{"compound": "ordered InSb0.8As0.2", "space_group": "R3m", "method": "PET-MAD-S 1.6 (machine-learned potential)", "bulk modulus [GPa]": 46}
{"compound": "Mg2Pd", "space_group": "P6_222", "method": "PET-OMat-S (machine-learned potential)", "bulk modulus [GPa]": 65}
{"compound": "full-Heusler LiIrGa2", "method": "PBEsol", "bulk modulus [GPa]": 142}
{"compound": "Hg3S2Te", "space_group": "P3m1", "method": "PBEsol", "bulk modulus [GPa]": 51}
{"compound": "SiGe", "space_group": "Pmma", "method": "r2SCAN", "bulk modulus [GPa]": 86}
{"compound": "molybdenum", "method": "PBE", "bulk modulus [GPa]": 258, "measured": "bulk modulus 260 GPa (bcc, 293 K, adiabatic)"}
{"compound": "SiGeP2O", "space_group": "P21", "method": "SevenNet-l3i5 (machine-learned potential)", "bulk modulus [GPa]": 24}
{"compound": "LiAsBr4", "space_group": "C2/m", "method": "PBE+D3(BJ)", "bulk modulus [GPa]": 17}
{"compound": "Zr2Mo2C3Si", "space_group": "P6_3mc", "method": "PET-MAD-S 1.6 (machine-learned potential)", "bulk modulus [GPa]": 198}
{"compound": "zinc monoxide", "method": "LDA", "bulk modulus [GPa]": 162, "measured": "bulk modulus 144 GPa (wurtzite (B4), ultrasonic pulse technique)"}
{"compound": "Ga2CS", "space_group": "P3m1", "method": "PET-OMAD-S (machine-learned potential)", "bulk modulus [GPa]": 90}
{"compound": "RbTlBr4", "space_group": "P2_1/c", "method": "PET-OMat-S (machine-learned potential)", "bulk modulus [GPa]": 12}